Calculated properties

| compound | symmetry | system | method | remark | result | experiment |
|---|---|---|---|---|---|---|
| ordered Ga0.375Al0.625P | Amm2, No. 38 | Si_P (site 5 of 6), 1 in every 16 substituted | DD-PBE0 | doubtful | net spin moment of the cell 0.997 μB | - |
| MgLaGa2Al | I-4m2, No. 119 | (100) slab, t_film = 8.6 Å | DFT-r2SCAN | - | work function 3.91 eV | - |
| NiO2 | - | Cl_O in a sheet, 1 in every 24 substituted | DFT-r2SCAN | - | lattice constant a 2.789 Å; height between the outermost atoms 2.651 Å; mean distance from the doped site to its 3 nearest neighbours 2.310 Å; change in area per atom 1.150 % | - |
| NiAlNO | P4/nmm, No. 129 | (101) slab, t_film = 15.6 Å | DFT-PBEsol | - | surface energy 0.75 J/m² | - |
| tetragonal rutile VO2 | - | (110) slab, t_film = 6.4 Å | r²SCAN+D3(BJ)-ATM | - | theoretical band gap 0.00 eV | bulk VO2 (phase not stated): band gap = 0.6 eV (insulating phase) |
| Fe2PdNi2 | P4/mbm | (100) surface, 6.7 Å film | DFT-PBEsol | - | mean distance to the nearest neighbour 2.410 Å; distance between the film's outermost nuclei 5.412 Å; shortest distance between two atoms 2.346 Å | - |
| Hf5Mo5Ge6 | P321 | Al substituting for Ge (next to 2 Ge, 5 Hf and 4 Mo), 1 in 12 | SG4 | doubtful: the average over energy may be far from the value at the Fermi level itself, and can even change the other way | density of states within about 0.4 eV of the Fermi level 0.671 states/eV per atom | - |
| Sr2Mn2OSe2F2 | I4/mmm, No. 139 | P_Se, 1 in every 8 substituted | DFT-r2SCAN | - | lattice constant a 4.108 Å; lattice constant c 18.95 Å; mean distance from the doped site to its 4 nearest neighbours 2.551 Å; change in volume per atom -1.102 % | - |
| La2Rh3Zn | R-3m, No. 166 | neutral V_Rh, pure-element reservoirs, 24-atom supercell | optPBE-vdW | - | formation energy 1.84 eV | - |
| Y3PtIn3Sn2 | P-62m, No. 189 | (10-10) slab, t_film = 6.5 Å | rev-vdW-DF2 | - | density of states within about 0.2 eV of the Fermi level 0.507 states/eV per atom | - |
| Ga3B2P5 | R3m, No. 160 | neutral V_Ga (site 1 of 3), pure-element reservoirs, 30-atom supercell | rMS-RPBEl | doubtful: it includes the strain energy of another functional's geometry | formation energy 2.77 eV | - |
| Ba3Fe2SnO9 | P4/mmm, No. 123 | Cr_Fe, 1 in every 4 substituted | DFT-r2SCAN | doubtful: the run may have ended in a false, metastable or unconverged electronic or spin state | density of states within about 0.4 eV of the Fermi level 0.151 states/eV per atom; spin polarisation near the Fermi level 85.73 %; largest spin moment on one atom 3.802 μB | - |
| Mo2PtC | P-3m1, No. 164 | (10-10) slab, t_film = 7.5 Å | DFT-HSE06 | - | theoretical band gap 0.00 eV | - |
| La6Co2Pd | P-31m | (11-20) surface, 13.9 Å film | r²SCAN+rVV10 | - | work function 2.71 eV | - |
| GaTaO4 | Pnc2, No. 30 | - | DFT-HSE06 | - | theoretical widest gap near the Fermi level 5.120 eV; theoretical gap between filled and empty levels 5.120 eV | GaTaO4 (P2/c): band gap = 4.61 eV (powder, diffuse reflectance) |
| MgRhNiIn | F-43m | (110) surface, 8.8 Å film | DFT-HSE06 | - | work function 4.29 eV | - |
| ordered CuInSe1.75S0.25 | Imm2, No. 44 | - | DFT-r2SCAN | - | median energy of the optical transitions 3.332 eV; energy of mixing from CuInS2 and CuInSe2 in the P-4m2 structure 2.940 meV/atom | - |
| Zr2Sn3S7Se3 | P1, No. 1 | Nb_Zr (next to 6 S), 1 in every 4 substituted | TASK | - | net spin moment of the cell 1 μB; largest spin moment on one atom 0.624 μB | - |
| Pd2AuCuSn4 | P-3m1, No. 164 | (11-20) slab, t_film = 10.3 Å | HSEsol | - | theoretical band gap 0.00 eV | - |
| PtPdS4 | C2/m, No. 12 | - | DFT (LDA) | - | hole mass (harmonic mean over directions) 1.669 m_e | - |
| Co2Ni3 | R-3m, No. 166 | (0001) slab, t_film = 10.0 Å | PET-OMat-S (machine-learned potential) | - | surface energy 1.89 J/m² | - |
| Mg2HfPd9 | P4/mmm, No. 123 | neutral Pd_Mg, pure-element reservoirs, 48-atom supercell | PET-MAD-S 1.6 (machine-learned potential) | - | formation energy 1.76 eV | - |
| TiRh3 | Pm-3m, No. 221 | Zn_Rh, 1 in every 24 substituted | vdW-DF3-opt1 | doubtful: it includes the strain energy of another functional's geometry | substitution energy -0.03 eV | - |
| LuPb2 | I4/mmm | (101) surface, 14.5 Å film | r²SCAN+rVV10+SOC | - | density of states within about 0.2 eV of the Fermi level 0.712 states/eV per atom | - |
| In7N2PAs4 | Imm2 | neutral In vacancy (site 5 of 7), 28-atom cell, from the pure elements | DFT-HSE06 | doubtful: it includes the strain energy of another functional's geometry | formation energy 3.98 eV | - |
| Au2Cu2SnBi | I4mm, No. 107 | Zn_Au (next to 1 Au, 4 Bi, 4 Cu and 1 Sn), 1 in every 10 substituted | DFT-PBEsol | - | density of states within about 0.4 eV of the Fermi level 0.346 states/eV per atom | - |
| ScNbAs | P4/nmm, No. 129 | - | optB88-vdW | - | density of states within about 0.4 eV of the Fermi level 0.670 states/eV per atom | - |
| Fe3RhSb8 | P2/m, No. 10 | neutral V_Fe (site 2 of 2), simulation box of 24 atoms | PBEsol+DMFT | - | largest lasting moment of a d shell in the paramagnet 0.584 μB; largest instantaneous moment of a d shell 1.753 μB | - |
| Ga2Al3O8 | C2/m, No. 12 | (110) slab, t_film = 14.5 Å | HSEsol | - | theoretical band gap 0.00 eV | - |
| Nb2Co2In | P4/mbm, No. 127 | - | r²SCAN-L | - | density of states within about 0.2 eV of the Fermi level 0.737 states/eV per atom | - |
| RbCuC2 | P4/mmm | (110) surface, 12.6 Å film | DFT-HSE06 | - | mean distance to the nearest neighbour 1.893 Å; distance between the film's outermost nuclei 9.658 Å; shortest distance between two atoms 1.242 Å | - |
| Mg3In | P6_3/mmc, No. 194 | neutral Mg_In, 24-atom host supercell, In-rich regime | OFR2 | doubtful: it includes the strain energy of another functional's geometry | formation energy 0.58 eV | - |